{"formula": "CeRh3", "sg": "Pm-3m", "xc": "AM05", "V/N [Å3/atom]": 15.9, "measured": "volume = 16.28 Å³/atom (diffraction)"}